How well do first-principles methods describe tetragonal ReO2?

Lattice constant a
- calculated, DFT-PBEsol: 4.906 Å
- measured: 4.798 Å (X-ray and neutron powder diffraction)

Lattice constant c
- calculated, DFT-PBEsol: 2.68 Å
- measured: 2.808 Å (X-ray and neutron powder diffraction)